Q: What does r2SCAN give for AlGaP2S6Se2 (space group P1)?
A: The calculated energy gap is 2.41 eV.

Q: What does r2SCAN+rVV10 give for P(S) in CsCuS (space group Cmcm) (1 in 12)?
A: The ΔE_sub is 2.37 eV.

Task: estimate the HSE06 result for the (110) surface of TiTaNb2N4 (space group P4mm) (8.6 Å film).
Answer: work function 2.80 eV

Task: estimate the HSE06 result for MoCo₂ (space group P6₃/mmc) (remark: doubtful: it includes the strain energy of another functional's geometry).
Answer: formation energy per atom 0.68 eV atom⁻¹

Task: estimate the TASK result for the (010) surface of LaInO₃ (lanthanum indate) (space group P2₁/m) (8.2 Å film).
Answer: electron affinity (EA) 1.11 eV

Task: estimate the r2SCAN result for Au₃Cu (space group I4/mmm).
Answer: mean atomic volume 16.1 Å3/atom
As measured, Au3Cu (Pm-3m) has a volume of 15.58 Å³/atom (diffraction).

Q: What does r2SCAN+D3(BJ)-ATM+SOC give for the (101) surface of Sr4Mg3 (space group I4/mmm) (8.1 Å film)?
A: The work function is 2.56 eV.

Q: What does HSE06 give for the (010) surface of SrCuMnTe3 (space group P21/m) (4.1 Å film)?
A: The calculated energy gap is 0.50 eV.